DFT results

BiLiO2 (P21/m, No. 11) | MACE-MPA-0+D3(BJ) (machine-learned potential) | atomic volume 15 Å³ per atom [observed: BiLiO2 (Ibam): volume 14.51 Å³/atom (diffraction)]
TaNaS3 (Pnma, No. 62), under 3 GPa pressure | PET-OMat-S (machine-learned potential) | atomic volume 20 Å³ per atom
Zn5Mg3S6Te2 (P3m1, No. 156) | PBEsol | atomic volume 23 Å³ per atom
RhOsLa2Si4 (Amm2, No. 38), uniaxially strained by +1% along [100] | PBEsol | atomic volume 19 Å³ per atom
BaLi2PH (Cmcm, No. 63) | r2SCAN | atomic volume 18 Å³ per atom
Zn3AuCd2 (R-3m, No. 166) | PBEsol | atomic volume 17 Å³ per atom
T′-La2CuO4 (I4/mmm) | mBEEF | atomic volume 14 Å³ per atom [observed: La2CuO4 (Cmce): volume 13.58 Å³/atom (diffraction)]
NiCo2 (Pnma, No. 62) | PBEsol | atomic volume 10 Å³ per atom
TaSiC2 (Pmm2, No. 25) | LDA | atomic volume 11 Å³ per atom
Al2GaScN4 (Cmmm, No. 65), under 6 GPa pressure | PET-MAD-S 1.6 (machine-learned potential) | atomic volume 9 Å³ per atom
Ge4SiC5 (Cm) | GFN1-xTB (tight binding) | atomic volume 13 Å³ per atom
2H-molybdenum disulfide, under 2 GPa pressure | rev-vdW-DF2 | atomic volume 17 Å³ per atom [observed: MoS2 (P63/mmc) at ambient pressure: volume 17.86 Å³/atom (diffraction)]
HfSi3C4 (Amm2, No. 38) | GFN1-xTB (tight binding) | atomic volume 12 Å³ per atom
Ru2Al2Co (R3m) | PBEsol | atomic volume 13 Å³ per atom
Co3RuSi8 (Cmmm, No. 65), under 12 GPa pressure | PET-OMat-S (machine-learned potential) | atomic volume 13 Å³ per atom
NiLa2P (Pnma, No. 62) | HSE12 | atomic volume 24 Å³ per atom